Simulation summary

* TaTe2 in P6_3/mmc, hexagonal, two-dimensional (2D) nanosheet, 3L: DFT-PBE E_vac − E_F 5.0 eV
* ZnAl3C3 in R3m, rhombohedral, point defect Cd(Zn), 25% Cd-doped: RPBE (remark: doubtful) N(E) within ~0.4 eV of E_F 0.396 states/eV per atom
* ScAlIn2O6 in R3, rhombohedral: DFT-PBEsol C44 84.30 GPa, maximum zone-centre phonon frequency ω_max of the modelled cell 653.5 cm^-1, excess enthalpy over a mechanical mixture of R3 ScAl3O6 and R3 ScIn3O6 16.31 meV/atom, Voigt-Reuss-Hill Poisson ratio ν_VRH 0.295, longitudinal sound speed in the polycrystalline material 7.093 km s⁻¹, S-wave velocity of the polycrystalline material 3.823 km s⁻¹
* tetragonal Sr2NiWO6: DFT-PBEsol unit-cell edge length a 5.517 Å, c lattice constant 7.913 Å; vs observed: a = 5.564, c = 7.902 Å (292 K, powder XRD)